First-principles data

As measured, CaSiN2 (Pbca) has a = 5.123, b = 10.207, c = 14.823 Å (150 K, X-ray diffraction, on the paper's own axes). According to optB86b-vdW, CaSiN2 [Pbca] has an a-axis lattice constant of 5.112 angstrom, a unit-cell parameter b of 10.180 angstrom and a unit cell dimension c of 14.860 angstrom.
According to r2SCAN, Cu2La [P6/mmm] has a formation energy from the elements of -0.19 eV atom⁻¹.
In the lab, WCaO4 (I41/a) shows a highest zone-centre phonon of 912 cm⁻¹ (scheelite, quoted from earlier observation). At the PBE+D3 level, scheelite WCaO4 (remark: without LO-TO splitting) shows an ω_max(Γ) of 899 1/cm.
At the vdW-DF-cx level, trigonal Cs3Sb2Cl9 [P321] shows a formation energy from the elements of -1.60 eV atom⁻¹.
Experiment gives CaO (Fm-3m) a static permittivity of 11.1 (infrared dielectric response). According to revPBE+D3, CaO has an ε(0) of 15.1.
Experimentally, VCl3 (R-3) has a formation enthalpy of -580.7 kJ/mol (298 K). According to SCAN, VCl3 [R-3] has a formation energy from the elements of -1.67 eV atom⁻¹.
When Rh3Hf (Pm-3m) is measured, a = 3.912 Å (experimental value quoted from earlier work). According to SCAN, Rh3Hf [Pm-3m] has an a-axis lattice constant of 3.892 angstrom.
At the HSE06 level, MoF5 [C2/m] (remark: it relaxed far from the starting structure) shows a computed Eg of 2.55 eV.
Measurements on AlOCl (Pmmn) find a = 3.61, b = 3.62, c = 7.67 Å (diffraction, on the paper's own axes). According to HSE06+D3, AlOCl [Pmmn] has an a-axis lattice constant of 3.120 angstrom, a unit-cell parameter b of 3.599 angstrom and a unit cell dimension c of 7.725 angstrom.
At the r2SCAN level, Ru3Ba4O10 [Cmce] shows a mean atomic volume of 14.8 Å^3/atom.
Experimentally, CoSb3 (Im-3) has a shear modulus of 57 GPa (skutterudite, 298 K, 95% dense), a Young's modulus of 148 GPa (skutterudite, 298 K, 99% dense) and a Poisson's ratio of 0.22. According to vdW-DF-cx, CoSb3 [Im-3] has a shear modulus (isotropic average) of 61.8 GPa, an orientation-averaged Young's modulus of 152 GPa, a polycrystalline Poisson's ratio ν of 0.229, a C11 of 199 GPa, a C12 of 40.6 GPa and a C13 of 40.6 GPa.
Measurements on CrK2O4 (Pnma) find a = 5.92 Å (oP28, on the paper's own axes). At the revTPSS level, tarapacaite (CrK2O4) shows an a-axis lattice constant of 7.717 angstrom, a unit-cell parameter b of 5.951 angstrom and a unit cell dimension c of 10.513 angstrom.
When Fe2SiO4 (Pnma) is measured, the ordered moment is 4 μB (fayalite, for Fe, 10 K, M2 site, neutron diffraction). According to vdW-DF2, Fe2SiO4 olivine has a spin moment at the Fe site of 3.37 μB.
As measured, WC (P-6m2) has a shear modulus of 265 GPa, a Young's modulus of 696 GPa (simple hexagonal), a Poisson's ratio of 0.21 (ceramic), a C11 of 720 GPa (single crystal, ultrasonic pulse-echo), a C12 of 254 GPa (single crystal, ultrasonic pulse-echo) and a C13 of 267 GPa (single crystal). At the AM05 level, hexagonal WC [P-6m2] shows a shear modulus (isotropic average) of 299 GPa, an orientation-averaged Young's modulus of 724 GPa, a polycrystalline Poisson's ratio ν of 0.209, a C11 of 744 GPa, a C12 of 251 GPa and a C13 of 191 GPa.
At the r2SCAN0 level, Ti2Na2Sb2O [I4/mmm] shows a magnetic moment of 0.29 Bohr magnetons per atom.
Measurements on WAl6Ca4O16 (I-43m) find a = 9.29 Å (diffraction). According to r2SCAN+rVV10, aluminate sodalite WAl6Ca4O16 [I-43m] has an a-axis lattice constant of 9.336 angstrom.